Formula & Symmetry & Case & Method & Remark & Result & experimental value \\
\hline
cubic TaSrO3 & - & - & DFT (PBEsol) & - & shear modulus (Hill average) 85.79 GPa; Young's modulus (Hill average) 225.1 GPa; elastic constant C11 416.2 GPa; elastic constant C12 91.50 GPa; elastic constant C44 54.33 GPa; Poisson's ratio (Hill average) 0.312 & - \\
YScInN3 & P3m1 & - & SevenNet-l3i5 (machine-learned potential) & - & volume 13.1 Å³ per atom & - \\
MoSSe & P3m1 & - & DFT (PBE) & - & theoretical band gap 0.30 eV & MoSSe (P3m1): optical gap = 1.78 eV (film, 1 layer, 0 K, photoluminescence of the neutral exciton) \\
Sb2MnFeO6 & R3 & +1% uniaxial deformation along [0001] & DFT (PBEsol) & - & net moment 0.10 μB per atom & - \\
low cristobalite (silicon dioxide) & - & - & DFT (PBEsol) & - & lowest optical phonon at the zone centre (negative if imaginary) 45.01 cm⁻¹; mean electronic relative permittivity 2.253 & electronic permittivity = 2.21 (in the basal plane) \\
TiSi & Cmmm & -1.2% biaxial strain in the (100) plane & DFT (PBEsol) & - & lattice constant a 3.668 Å; lattice constant b 4.077 Å; lattice constant c 3.740 Å; density 4.511 g/cm³; mean distance to the nearest neighbour 2.619 Å; shortest distance from Si to its first shell of neighbours 2.619 Å & unstrained TiSi (Pnma): density = 4.21 g/cm³ (X-ray) \\
NbCu2N2Br & P-6m2 & biaxially strained by +3% in the (10-10) plane & PET-MAD-S 1.6 (machine-learned potential) & - & volume 13.5 Å³ per atom & - \\
4H-silicon & - & - & GFN1-xTB (tight binding) & - & lowest optical phonon at the zone centre (negative if imaginary) 76.19 cm⁻¹ & - \\
ZrSn4Se10 & P-3m1 & - & PBE+D3(BJ) & - & energy of formation -0.56 eV per atom & - \\
Mo3VGe4Si4 & Imm2 & biaxially strained by -1.2% in the (001) plane & DFT (PBE) & - & density of states within about 0.4 eV of the Fermi level 0.294 states/eV per atom; energy relative to the unstrained cell 5.216 meV/atom; mean in-plane stress, positive in tension -4.885 GPa & - \\
ordered Rb0.5K0.5MgF3 & P4/mmm & - & DFT (PBEsol) & - & energy of formation -3.27 eV per atom & - \\
ordered In0.5Al0.5S0.75Se0.25 & Pm & biaxially strained by +0.75% in the (010) plane & DFT (LDA) & - & hole mass (harmonic mean over directions) 0.539 m_e & - \\
ThCr2Si2-type Ni2LaAs2 & - & - & rev-vdW-DF2 & - & volume 17.2 Å³ per atom & - \\
Be2KBO3Cl2 & R32 & - & SevenNet-l3i5 (machine-learned potential) & - & energy of formation -2.38 eV per atom & - \\
ordered Sn0.625Ge0.375O & Imm2 & - & r2SCAN+rVV10 & - & energy of formation -1.31 eV per atom & - \\
ordered Cd0.5Zn0.5Te & Pmm2 & biaxially strained by +1.5% in the (001) plane & DFT (PBE) & - & longest distance from Te to its first shell of neighbours 2.857 Å; strain normal to the (001) plane -1.762 % & - \\
LaLuO3 (lanthanum lutetium oxide) & C2/m & - & MACE-MPA-0 (machine-learned potential) & - & bulk modulus 119 GPa & - \\
Al4N3Cl3 & - & sheet, on the lattice of Ga4N3Cl3 & DFT (PBE) & doubtful & electron affinity 3.99 eV & - \\
La4N2O3 & Pnnm & - & MACE-MPA-0+D3(BJ) (machine-learned potential) & - & energy of formation -2.62 eV per atom & - \\
Fe2Ca3O6 & I4/mmm & - & DFT (r2SCAN) & - & net moment 0.00 μB per atom & - \\
VTi3O8 & Cmmm & biaxially strained by -1.2% in the (100) plane & DFT (PBEsol) & - & lattice constant a 6.491 Å; lattice constant b 6.416 Å; lattice constant c 5.758 Å; density 4.467 g/cm³; mean distance to the nearest neighbour 1.912 Å; shortest distance from Ti to its first shell of neighbours 1.931 Å & - \\
Zr2SnC MAX phase & P63/mmc & - & DFT (PBEsol) & - & energy of formation -0.89 eV per atom & - \\
Cu3Co3VNb & P-4m2 & - & BLYP & - & density of states within about 0.2 eV of the Fermi level 0.990 states/eV per atom; spin polarisation near the Fermi level 42.42 %; largest spin moment on one atom 1.116 μB & - \\
Sn4Ge7Si & P3m1 & - & GFN1-xTB (tight binding) & - & volume 26.8 Å³ per atom & - \\